1. orthorhombic ordered In0.8Al0.2P0.8Sb0.2 (space group Imm2): PBEsol volume 25.9 Å³ per atom
2. SiTe2 (space group C2/c): r2SCAN+D3(BJ) volume 34.8 Å³ per atom
3. orthorhombic Ca2CuO3 (space group Immm): MACE-MPA-0 (machine-learned potential) volume 12.9 Å³ per atom; vs expt.: volume = 12.56 Å³/atom (diffraction)
4. tetragonal AgBaCd2Ge (space group I4mm): PET-MAD-S 1.6 (machine-learned potential) volume 25.2 Å³ per atom
5. Ga8P5Sb3 (space group Pm): PET-OMAD-S (machine-learned potential) volume 22.9 Å³ per atom
6. rhombohedral ordered CdS0.4Se0.6 (space group R3m): rev-vdW-DF2 volume 28.3 Å³ per atom
7. trigonal C6MoNbSi4 (space group P3m1): HSE06 volume 11.3 Å³ per atom
8. rhombohedral ordered Cd0.5Hg0.5Te (space group R3m): HISS volume 34.7 Å³ per atom
9. monoclinic InScTe3 (space group P21/m): PET-MAD-S 1.6+D3(BJ) (machine-learned potential) volume 33.3 Å³ per atom
10. thortveitite-type As2Ca2O7: PBEsol volume 14.3 Å³ per atom
11. L12 Ni3Sn, -1.5% (001) biaxial strain: PBEsol volume 12.3 Å³ per atom; vs expt.: unstrained Ni3Sn (Pm-3m): volume = 13.03 Å³/atom (diffraction)
12. rhombohedral I6KLaTl2 (space group R3): PBEsol volume 46.7 Å³ per atom
13. tetragonal Li2Te (space group P4/nmm): HSE06 volume 21.2 Å³ per atom; vs expt.: Li2Te (Fm-3m): volume = 22.93 Å³/atom (diffraction)
14. rhombohedral Cd2MgO6Zn3 (space group R3): LDA volume 12.8 Å³ per atom
15. BeHg4S4Te (space group R3m): r2SCAN+D4 volume 25.0 Å³ per atom
16. rhombohedral Cu3Rh2 (space group R-3m), +1.5% (0001) biaxial strain: PET-MAD-S 1.6 (machine-learned potential) volume 12.9 Å³ per atom
17. monoclinic Cu3NbTaW (space group Pm): SG4 volume 14.2 Å³ per atom
18. rhombohedral CoHf2V3 (space group R-3m), uniaxial strain ε = +2% along [11-20]: SevenNet-0 (machine-learned potential) volume 15.8 Å³ per atom
19. tetragonal Cu2GeTi (space group P4/mmm): r2SCAN+rVV10 volume 13.5 Å³ per atom
20. orthorhombic Hg2Pb5S6Se (space group Imm2): PET-OMat-S (machine-learned potential) volume 34.1 Å³ per atom
21. monoclinic BaSb (space group C2/m): PBEsol volume 38.1 Å³ per atom
22. trigonal ordered Na0.5Li0.5BeSb (space group P-3m1), uniaxial strain ε = +3.6% along [11-20]: AM05 volume 20.0 Å³ per atom
23. CsRbOsO2F4 (space group Cm): r²SCAN volume 17.7 Å³ per atom
24. monoclinic Ge2SnTe3 (space group Cm): SevenNet-l3i5 (machine-learned potential) volume 30.3 Å³ per atom